Simulation summary

Formula	Space group	Method	Calculated VBM–CBM gap [eV]	experimental value
Ti5W3In2	Pmmm	r2SCAN meta-GGA	0.00	-
NaAg2Cu2Fe5Se10	P2	HSE06 hybrid DFT	1.65	-
Mn2Ir	P4/mmm	r2SCAN meta-GGA	0.00	-
NaAlGe	Pnma	HSEsol	0.43	-
NaLiLu2(NO3)8	P1	HSE06 hybrid DFT	5.39	-
Al3MoSi2O10	Pm	HSE06 hybrid DFT	3.50	-
MgZn3S4	Pmc2_1	HSE06 hybrid DFT	3.32	Zn0.75Mg0.25S (alloy, P63mc): band gap = 3.95 eV (film, 300 K, optical transmission)
Ba2YBiO6	C2/m	HSE06 hybrid DFT	3.82	-
BaGa3SbO5	Imma	r2SCAN meta-GGA	0.00	-
AlMo3N5	Cmc21	r2SCAN meta-GGA	0.10	-
Cr3GaC	Cmcm	r2SCAN meta-GGA	0.00	-
Cs6GaBi3	P21/m	r2SCAN+rVV10	0.54	-